| formula | symmetry | functional | formation energy [eV/atom] | observed |
|---|---|---|---|---|
| zircon-type LuPO4 | I4_1/amd | r²SCAN | -3.3 | formation enthalpy = -1956 kJ/mol (powder, 298.15 K, oxide-melt solution calorimetry) |